Computed values

With DFT-PBEsol, we obtain for ScSb₂Se₄Br in C2/m, no. 12 a volume of 26 Å^3/atom.

With DFT-r2SCAN, we obtain for NiPdAu₂Sn₈ intermetallic in I4/mmm, no. 139 a volume of 23 Å^3/atom.

With HISS, we obtain for RuCu₈ intermetallic in I4/mmm, no. 139 (external pressure of 9 GPa) a volume of 11 Å^3/atom.

Calculations on B₅N₂As₃ in R3m, no. 160 with SevenNet-0 (machine-learned potential) (remark: doubtful: it relaxed to a cell whose proportions differ from the given one's by over 8%) yield a volume of 10 Å^3/atom.

Calculations on MnP in Cmcm with SevenNet-l3i5 (machine-learned potential) (remark: doubtful: it relaxed to a cell whose proportions differ from the given one's by over 8%) yield a volume of 12 Å^3/atom. Measurements on MnP (Pnma) find a volume of 12.34 Å³/atom (diffraction).

With SevenNet-l3i5+D3(BJ) (machine-learned potential), we obtain for MgCd₃Hg₂S₆ (magnesium cadmium mercury sulfide) in P3m1, no. 156 (+1.6% uniaxial strain parallel to [11-20]) a volume of 25 Å^3/atom.

Calculations on Pt2NiZn in Cmmm with DFT (LDA) yield a volume of 13 Å^3/atom.

Calculations on SrIrAs in P63/mmc with DFT (LDA) yield a volume of 22 Å^3/atom.

Calculations on K₅H₄I in Immm, no. 71 with PBEsol+D3 yield a volume of 27 Å^3/atom.

With GFN1-xTB (tight binding), we obtain for rock-salt InP in Fm-3m, no. 225 a volume of 20 Å^3/atom. In experiments on InP (F-43m), the volume is 25.03 Å³/atom (diffraction).

Calculations on Al₂S₃ (aluminum sulfide) in C2/m, no. 12 with HSE06+D3(BJ) yield a volume of 22 Å^3/atom.

With DFT-HSE06, we obtain for MoS₃ (molybdenum sulfide) in Imma, no. 74 a volume of 19 Å^3/atom.